Simulation summary

Y₂Ni₃Cu(101̄0) surface (P6₃/mmc, No. 194), 4.4-Å-thick slab by r²SCAN+rVV10 => mean density of states in a window of roughly ±0.2 eV centred on E_F 0.873 states/eV per atom
Cs₂HOCl (P2₁/m, No. 11) by WC (remark: doubtful) => m_h* (harmonic average over directions) 4.202 m_0
Ta₈PdIr₂₃ (P4/mmm, No. 123) by r²SCAN+SOC => mean density of states in a window of roughly ±0.4 eV centred on E_F 0.368 states/eV per atom
Ta₂Al₃(100) surface (Fdd2, No. 43), 6.8-Å-thick slab by DFT-PBEsol => workfunction 4.21 eV
MgSc4PdCu2 (R-3m) by DFT-PBEsol (remark: without LO-TO splitting) => highest-frequency Γ mode without LO–TO splitting 298 cm⁻¹
TiRhAs (P31m, No. 157), Mg_{Ti} defect, site fraction 1/9 by DFT-r2SCAN => a-axis lattice constant 6.477 Å, cell parameter along the c axis 3.732 Å, average bond length at the dopant site (11 nearest neighbors) 2.833 Å, relative change in volume per atom 0.603 %
Al₂Se₃ (I4₁md, No. 109), Zn_{Al} defect, site fraction 1/16 by DFT-r2SCAN => a-axis lattice constant 7.071 Å, cell parameter along the c axis 11.14 Å, average bond length at the dopant site (4 nearest neighbors) 2.475 Å, relative change in volume per atom -0.004 %
SrCuNiP₂(100) surface (I4̄m2, No. 119), 10.0-Å-thick slab by DFT (LDA) => mean density of states in a window of roughly ±0.2 eV centred on E_F 0.362 states/eV per atom
Zr₃Sn(111) surface (Pm3̄m, No. 221), 15.3-Å-thick slab by DFT-r2SCAN => workfunction 4.07 eV
YLuTa₂O₈ (C2, No. 5) by SevenNet-l3i5 (machine-learned potential) => compression modulus 151 GPa
LuIrSn(101̄0) surface (P6̄2m, No. 189), 12.9-Å-thick slab by DFT-HSE06 => calculated bandgap 0.00 eV
Sr₄In₂Au₆Sn₇Ge (I4̄2m, No. 121) by DFT-r2SCAN (remark: doubtful: the k-mesh, or the interpolation on it, may be too coarse) => a-axis lattice constant 6.502 Å, cell parameter along the c axis 23.98 Å
tetragonal YC₂, Na_{Y} defect, site fraction 1/8 by DFT-PBEsol => mean density of states in a window of roughly ±0.4 eV centred on E_F 0.229 states/eV per atom
LaAgAsF, slab cut parallel to the (100) plane, ≈8-Å-thick layer with the outermost F substituted by Cl, indices in the ordered crystal's lattice basis by DFT-PBEsol => calculated bandgap 0.00 eV
Ti3Nb13 (Amm2) by DFT-PBEsol => mean density of states in a window of roughly ±0.4 eV centred on E_F 1.485 states/eV per atom, Voigt–Reuss–Hill shear modulus 30.31 GPa, VRH Young's modulus 85.71 GPa, Hill-averaged Poisson ratio 0.414
MgSc₅Ni₄ (P4/mmm, No. 123) by DFT-r2SCAN => E_form -0.40 eV per atom
YSc₄In₂N₇ (C2/m, No. 12), Lu_{Sc} defect (site 1 of 2), Lu doping level: 8.33% by N12 => calculated maximum gap around the Fermi energy 0.810 eV, calculated E_LUMO − E_HOMO 0.810 eV
Li₂CuO₂ (C2/m, No. 12) by PBEsol+DMFT => largest long-lived d-shell local moment in the paramagnetic state 0.834 Bohr magnetons, largest instantaneous d-shell magnetic moment 0.932 Bohr magnetons
NaAlPb2O6 (R3) by DFT-PBEsol => compression modulus 114 GPa
ScHfZrZn₃ (I4/mmm, No. 139) by DFT-HSE06 => calculated bandgap 0.00 eV
CuBSSe (Cc, No. 9), P_{S} defect, site fraction 1/10 by DFT-HSE06 => calculated maximum gap around the Fermi energy 2.006 eV, calculated E_LUMO − E_HOMO 0.000 eV
ZnIn₂GeN₄ (Fmm2, No. 42) by DFT-r2SCAN => a-axis lattice constant 6.759 Å, unit cell dimension b 6.761 Å, cell parameter along the c axis 9.402 Å, D_calc 6.549 g/cm3, average nearest-neighbor distance 1.972 Å, mean nearest-neighbour (NN) distance of indium for a coordination number of 4 2.143 Å
Cu₂WO₄ (P1̄, No. 2), Ca_{Cu} defect (site 1 of 5), site fraction 1/8 by GW (G0W0 from r²SCAN) => calculated maximum gap around the Fermi energy 1.054 eV, calculated E_LUMO − E_HOMO 0.862 eV [experimental value: undoped Cu2WO4 (P1): band gap = 1.97 eV (powder, diffuse reflectance)]
Ca2IrPd3Ga4 (C222), Sn substituting for Ga (site 1 of 3), 1 in 12 by HSEsol => mean density of states in a window of roughly ±0.4 eV centred on E_F 0.338 states/eV per atom
AlSBr (C2/m, No. 12), Cd_{Al} defect, site fraction 1/12 by r²SCAN+D3(BJ) => a-axis lattice constant 14.00 Å, unit cell dimension b 3.727 Å, cell parameter along the c axis 6.778 Å, average bond length at the dopant site (4 nearest neighbors) 2.567 Å, relative change in volume per atom 0.697 %
chalcopyrite CuBSe2 (I-42d), Au substituting for B, 1 in 10 by DFT-r2SCAN => a-axis lattice constant 5.314 Å, cell parameter along the c axis 9.900 Å, average bond length at the dopant site (4 nearest neighbors) 2.488 Å, relative change in volume per atom 3.416 %
In₂Si₂O₇ (C2/m, No. 12), Li_{In} defect, site fraction 1/6 by DFT-HSE06 (remark: doubtful: it includes the strain energy of another functional's geometry) => substitution energy 5.27 eV
AlInN₂ (P3m1, No. 156) by DFT-PBEsol (remark: doubtful) => ⟨ε_∞⟩ 6.485, long-wavelength refractive index n_∞ averaged over polarisation directions 2.547
Cs₂GeBr₆(110) surface (Fm3̄m, No. 225), 11.3-Å-thick slab by DFT-HSE06 => surface energy γ 0.08 J/m²
Sc₈C₂O (C2/m, No. 12) by DFT-r2SCAN => mean density of states in a window of roughly ±0.4 eV centred on E_F 0.983 states/eV per atom
K₂Na₂HgAs₂(112̄0) surface (R3̄m, No. 166), 8.0-Å-thick slab by DFT-PBEsol => ionisation energy 3.13 eV
TaNbAs2 (Imm2), under -2.4% of biaxial strain in the (001) plane ({001} on the underlying tetragonal axes) by SOGGA11 => calculated E_LUMO − E_HOMO 0.000 eV